DFT results

| Compound | Symmetry | System | Method | Remark | Result | experimental value |
|---|---|---|---|---|---|---|
| SrAg3Ga2 | P6/mmm, hexagonal | - | r²SCAN | - | volume per atom 21 Å^3/atom | - |
| SnGeSe2 | Fd-3m, cubic | - | HSE | doubtful: it includes the strain energy of another functional's geometry | relative energy E_rel (reference: R-3m ordering) 0.094 meV atom⁻¹ | - |
| GePb8C | R3m, rhombohedral | - | GGA-PBEsol | - | electronic DOS in a window of about ±0.2 eV centered on the Fermi energy 0.389 states/eV per atom | - |
| In4PAsSb2 | Aem2, orthorhombic | pressure: 0.5 GPa | HSE | - | computed band gap Eg 0.4 eV | - |
| La4GeAsTe2 | P2/m, monoclinic | - | LDA | - | electronic DOS in a window of about ±0.2 eV centered on the Fermi energy 0.324 states/eV per atom | - |
| C14H24CoN2O15As4 | C2/c, monoclinic | at the lattice parameters of C14H24CoN2O15P4 | r2SCAN+rVV10 | - | average distance from each atom to its closest neighbor 1.190 angstrom; avg. NN distance at the As site (3 neighbors) 1.689 angstrom | - |
| HgCdZn2TeSe3 | Pm, monoclinic | - | SevenNet-0 (machine-learned potential) | - | bulk modulus B0 43 GPa | - |
| CaAl2ZrO6 | P4/mmm, tetragonal | - | GGA-PBEsol | - | directional harmonic mean hole mass ⟨1/mh*⟩⁻¹ 0.778 m_e | - |
| MnFeB8 | P2/m, monoclinic | - | SCAN | - | electronic DOS in a window of about ±0.2 eV centered on the Fermi energy 0.166 states/eV per atom; spin polarization near the Fermi level -34.29 %; largest atomic spin magnetic moment 0.691 μ_B | - |
| RbErS2 | R-3m, rhombohedral | pressure: 6 GPa | WC | - | net magnetic moment μ 0.8 μ_B/atom | - |
| YAg | Cmcm, orthorhombic | - | optB88-vdW | - | lowest zone-center optical phonon frequency (negative if imaginary) 82.61 1/cm | - |
| Sr4Cu6AlGa | Fmm2 | - | GGA-PBEsol | - | electronic DOS in a window of about ±0.4 eV centered on the Fermi energy 0.561 states/eV per atom | - |
| MnPt9Au2 | P4/mmm, tetragonal | under biaxial strain of -0.75% in the (100) plane | r2SCAN+SOC | - | net magnetic moment μ 0.4 μ_B/atom | - |
| Hf3Ru2Ni | I4/mmm | I4/mmm order with 56% unlike pairs | MS0 | - | electronic DOS in a window of about ±0.4 eV centered on the Fermi energy 0.570 states/eV per atom | - |
| LiBiSi2O6 | R3, rhombohedral | - | SOGGA | - | CBM effective mass 0.31 m_e | - |
| NbAu | Pnma, orthorhombic | - | HSE | - | computed band gap Eg 0.0 eV | - |
| La6PAs5 | C2/m | +4.5% shear strain between [001] and [010] | BLYP | - | electronic DOS in a window of about ±0.4 eV centered on the Fermi energy 0.141 states/eV per atom | - |
| Hf10PdPt | C2/m | - | r²SCAN | - | avg. NN distance at the Hf site (14 neighbors) 3.213 angstrom | - |
| SrLaBiZrO6 | R3 | - | vdW-DF2 | - | median of the optical transition energies 6.321 eV | - |
| Ba2Ag4InSn3 | P-4m2, tetragonal | - | GGA-PBEsol | without LO-TO splitting | highest optical phonon frequency at Γ 160 1/cm | - |
| LuRu | Pm-3m, cubic | at the lattice parameters of ScRu | GGA-PBEsol | - | electronic DOS in a window of about ±0.2 eV centered on the Fermi energy 0.864 states/eV per atom; mean Fermi speed 5.628 10⁵ m/s; G_VRH 85.66 GPa; Young's modulus (Voigt–Reuss–Hill average) 227.8 GPa; elastic stiffness c11 346.8 GPa; elastic stiffness c12 160.6 GPa | - |
| MnCo3 | R-3m, rhombohedral | - | GAM | - | electronic DOS in a window of about ±0.4 eV centered on the Fermi energy 1.357 states/eV per atom; spin polarization near the Fermi level -78.52 %; largest atomic spin magnetic moment 3.525 μ_B | Co0.75Mn0.25 (alloy, Fm-3m): ordered moment = 0.6 μB (for Co, average moment) |
| Ba3PbO5 | P-43m | - | LDA | doubtful: it includes the strain energy of another functional's geometry | heat of formation -2.3 eV/atom | - |
| SnSSe | Pmc2_1, orthorhombic | - | rev-vdW-DF2 | - | heat of formation -0.4 eV/atom | - |